Calculations on rhombohedral Ga2CoRe3V2 in R3m with DFT (PBEsol) yield a density of 13.38 g/cm3, an average nearest-neighbor distance of 2.539 Å, an a of 4.231 Å, a c-axis lattice parameter of 20.62 Å and a mean distance between the Re site and its first-shell neighbors of 2.669 Å.

With DFT (PBEsol), we obtain for tetragonal Sn2CdMgAs4 in I-4 a density of 5.035 g/cm3, an average nearest-neighbor distance of 2.617 Å, an a of 6.098 Å, a c-axis lattice parameter of 11.95 Å and a mean As-site bond distance (CN = 4) of 2.623 Å.

With DFT (PBE), we obtain for rhombohedral YNaO2 in R-3m a density of 4.242 g/cm3, an average nearest-neighbor distance of 2.358 Å, an a of 3.416 Å, a c-axis lattice parameter of 16.73 Å and a mean Y-site bond distance (CN = 6) of 2.293 Å. In experiments on YNaO2 (R-3m), a = 3.405, c = 16.601 Å (powder XRD).

With DFT (PBEsol), we obtain for orthorhombic MoTi in Cmmm a density of 7.755 g/cm3, an average nearest-neighbor distance of 2.640 Å, an a of 3.132 Å, a cell length b of 4.627 Å, a c-axis lattice parameter of 4.249 Å and a mean Ti-site bond distance (CN = 8) of 2.717 Å.